{"formula": "Al2Mg2S3Te2", "sg": "P-3m1", "case": "isolated sheet, 2 ML", "xc": "rVV10", "energy of cleavage [J/m²]": 0.33}
{"formula": "(010) TlNa4I5 surface", "sg": "Immm", "case": "13.2 Å thick film", "xc": "r²SCAN", "electron affinity (EA) [eV]": 1.94}
{"formula": "Zr3Ti3Ge2P", "sg": "P-62m", "case": "neutral Ge vacancy, 27-atom cell", "xc": "r²SCAN", "average outward relaxation of the first-neighbor shell around the defect [angstrom]": 0.007, "maximum host-atom displacement [angstrom]": 0.032}
{"formula": "AlInSrTe4", "sg": "P4/nbm", "xc": "GGA-PBEsol", "average volume per atom [Å3/atom]": 33.8}
{"formula": "(110) V2ZnO6 surface", "sg": "Amm2", "case": "7.4 Å thick film", "xc": "OFR2", "remark": "doubtful: it includes the strain energy of another functional's geometry", "surface energy per unit area [J/m²]": 0.35}
{"formula": "Ti5Ba2O9", "sg": "P4/mmm", "case": "neutral vacant O site (site 3 of 4), 32-atom supercell, referenced to the pure elements", "xc": "SevenNet-l3i5 (machine-learned potential)", "E_f [eV]": 5.34}
{"formula": "(11-20) Al3InP2As2 surface", "sg": "R3m", "case": "4.0 Å thick film", "xc": "HSE12+SOC", "calculated band gap E_g [eV]": 2.97}
{"formula": "Co2ZnAl3", "sg": "P4/mmm", "xc": "r²SCAN+rVV10", "net spin moment [Bohr magnetons per atom]": 0.20}
{"formula": "Pt2CrV", "sg": "P4/mmm", "xc": "LDA", "remark": "doubtful", "net spin moment [Bohr magnetons per atom]": 0.24}
{"formula": "V5Pd7", "sg": "C2/m", "case": "(100) surface, 4.1 Å film", "xc": "r²SCAN", "remark": "doubtful: the cells may be in different spin or electronic states, so their differences needn't come from the stated change", "net spin moment [Bohr magnetons per atom]": 1.13}
{"formula": "Ru2GeSi", "sg": "P21", "measured": "RuSi0.5Ge0.5 (alloy, P213): band gap 0.2 eV (electrical transport)", "xc": "HSE06", "calculated minimum direct band gap [eV]": 0.778}
{"formula": "GaFeMn6N2", "sg": "Fm-3m", "case": "neutral vacant Ga site, 40-site supercell", "xc": "r²SCAN", "average outward relaxation of the first-neighbor shell around the defect [angstrom]": 0.034, "maximum host-atom displacement [angstrom]": 0.034}
{"formula": "(10-10) Cu6La2P3 surface", "sg": "P-62m", "case": "18.5 Å thick film", "xc": "LDA", "electron work function [eV]": 3.14}
{"formula": "Ag8Cu", "sg": "P-31m", "case": "neutral Ag vacancy (next to 9 Ag and 3 Cu), 27-atom cell", "xc": "HSE06", "remark": "doubtful", "density of electronic states g(E) within roughly 0.4 eV on either side of the Fermi level [states/eV per atom]": 0.244}
{"formula": "Ga2Ru3La5", "sg": "I213", "case": "Sn substituting for Ga, 1 out of 8", "xc": "HSE06", "calculated occupied-unoccupied gap [eV]": 0.000}
{"formula": "Ag5Al", "sg": "Pmmn", "case": "neutral Ag vacancy (site 2 of 3), 24-atom cell", "xc": "r²SCAN", "density of electronic states g(E) within roughly 0.4 eV on either side of the Fermi level [states/eV per atom]": 0.287}
{"formula": "Ca", "case": "(0001) film, about 13 Å thick", "xc": "WC", "density of electronic states g(E) within roughly 0.2 eV on either side of the Fermi level [states/eV per atom]": 1.387}
{"formula": "GaInP2", "sg": "P-4m2", "case": "Si substituting for P (next to 4 In), 1 out of 12", "measured": "undoped Ga0.5In0.5P (alloy, F-43m): band gap 1.92 eV (298 K, totally disordered alloy, near 1:1 Ga:In)", "xc": "r²SCAN", "calculated largest spacing between adjacent energy levels near the Fermi level [eV]": 1.183, "calculated occupied-unoccupied gap [eV]": 0.000}
{"formula": "(010) HgCd3S3Se surface", "sg": "Cm", "case": "6.3 Å thick film", "xc": "HSE06", "calculated band gap E_g [eV]": 2.59}
{"formula": "SnMnF6", "sg": "P-1", "case": "Fe substituting for Mn, 1 out of 4", "xc": "r²SCAN+rVV10", "remark": "doubtful: it relaxed to a cell whose proportions differ from the given one's by over 8%", "net magnetic moment of the simulation cell (spin only) [μ_B]": 1, "max. atomic spin moment m_s [μ_B]": 4.416}
{"formula": "Nb4Pt", "sg": "C2/m", "case": "(001) surface, 8.2 Å film", "xc": "PET-OMat-S (machine-learned potential)", "surface energy per unit area [J/m²]": 2.11}
{"formula": "Pt2Al3", "sg": "P-3m1", "xc": "MACE-MPA-0 (machine-learned potential)", "average volume per atom [Å3/atom]": 16.2}
{"formula": "ZnPtSr", "sg": "P63/mmc", "case": "Mg substituting for Zn, 1 out of 8", "xc": "GGA-PBEsol", "remark": "doubtful", "density of electronic states g(E) within roughly 0.4 eV on either side of the Fermi level [states/eV per atom]": 0.354}
{"formula": "Sc3Cu3SiGe2", "sg": "P-62m", "case": "(10-10) surface, 5.6 Å film", "xc": "r²SCAN", "surface energy per unit area [J/m²]": 1.82}